Computed values

* orthorhombic Nb1 O6 Pb2 Ti1 in Pmm2: DFT-LDA V/N 12.5 Å3/atom
* rhombohedral Ge1 Hg1 Ir4 Mn2 in R-3m: DFT (PBE) V/N 15.0 Å3/atom
* beta-TaNO in P21/c, -2.4% uniaxial strain along [001]: PET-OMAD-S (machine-learned potential) V/N 10.4 Å3/atom [lab value: unstrained TaNO (P21/c): volume = 10.76 Å³/atom (diffraction)]
* orthorhombic Hf1 Ir1 O8 Ru2 in Pmmm: DFT (PBE) V/N 11.3 Å3/atom